DFT results

With optB88-vdW, we obtain for Pb2SnZnSe4 (Pm) a formation energy from the elements of -0.48 eV/atom.
With DFT-PBEsol, we obtain for MnAlF5 (Immm) an atomic volume of 12.2 Å³ per atom. As measured, MnAlF5 (Cmcm) has a volume of 12.03 Å³/atom (diffraction).